Computed values

| Formula | Space group | Method | Remark | Calculated band gap [eV] | measured |
|---|---|---|---|---|---|
| CsAl3Se8O21 | P-62c | r2SCAN+rVV10 | - | 4.0 | - |
| BaGaF5 (barium gallium fluoride) | P212121 | HSE06 hybrid DFT | - | 8.5 | - |
| Ni2HfSi (nickel hafnium silicide) | Fm-3m | r2SCAN meta-GGA | - | 0.0 | - |
| wurtzite-derived Mg2PN3 | - | HSE06 hybrid DFT | - | 5.1 | band gap = 5.0 eV (powder, diffuse reflectance) |
| monoclinic copper germanium sulphide | - | r2SCANh | - | 1.2 | band gap = 1.65 eV (powder, 295 K, quantum-efficiency edge) |
| Hf2TcCo | Fm-3m | r2SCAN meta-GGA | - | 0.0 | - |
| Sn2Cd2As3P | C2 | HSE06 hybrid DFT | - | 0.5 | - |
| Si2N3H (silicon nitride imide) | Cmc21 | DD-RSH-CAM | - | 7.9 | - |
| stannite-type CZGeS | - | HSE06 hybrid DFT | - | 1.6 | band gap = 2.25 eV (stannite, 300 K, direct) |
| tetragonal lithium indate | - | HSE06 hybrid DFT | - | 3.4 | band gap = 4.0 eV (tetragonal, powder, UV-vis diffuse reflectance) |
| γ-CuBr | F-43m | HSE06 hybrid DFT | - | 2.2 | band gap = 2.94 eV (cubic, 300 K, direct) |
| Mo-Ru-Ga compound MoRu4Ga3 | Im-3m | r2SCAN meta-GGA | - | 0.0 | - |
| SmCuO2 | R-3m | r2SCAN meta-GGA | 4f levels left out | 2.8 | - |
| Li5TaO5 | C2/m | r2SCAN meta-GGA | - | 4.3 | - |
| SbAsTe3 | C2/m | r2SCAN+rVV10 | - | 0.3 | - |
| Cd3In2Se6 (cadmium indium selenide) | R3 | HSE06 hybrid DFT | - | 1.7 | - |